Computed values

| Crystal | Space group | System | Functional | Remark | Result | experiment |
|---|---|---|---|---|---|---|
| monoclinic CuInCl4 | P2/m, #10 | - | DFT (LDA) | doubtful | directionally averaged hole effective mass (harmonic mean) 3.014 mₑ | - |
| tetragonal WRu | P4/mmm, #123 | - | DFT (r2SCAN) | - | N(E) within ~0.2 eV of EF 0.936 states/eV per atom; mean magnitude of the group velocity on the Fermi surface 6.184 10⁵ m/s | - |
| NiO8F2 | - | 2D sheet | DFT (PBE) | doubtful: so small a gap may close between the k-points | computed energy band gap 0.05 eV | - |
| anhydrous sodium sulfate-III | - | - | DFT (PBE) | without LO-TO splitting | top zone-centre optical mode 1145 cm^-1 | Na2SO4 (thenardite, Fddd): highest zone-centre phonon = 1154 cm⁻¹ (Raman spectroscopy) |